DFT results

r²SCAN+rVV10 run on Ga2S3 (digallium trisulfide) (space group P-3c1) finished: atomic volume = 27.0 A^3/atom; vs experimental value: Ga2S3 (Cc): volume = 21.34 Å³/atom (294 K, diffraction)
r²SCAN run on NbSbO4 (space group C2/c) finished: enthalpy of formation = -2.19 eV/atom
r²SCAN+rVV10 run on KBaRh3PtBi4(011) slab (space group P-1) finished: E_vac − EF = 3.91 eV
DFT-LDA run on MoGeSi (space group Pnma) finished: enthalpy of formation = -0.39 eV/atom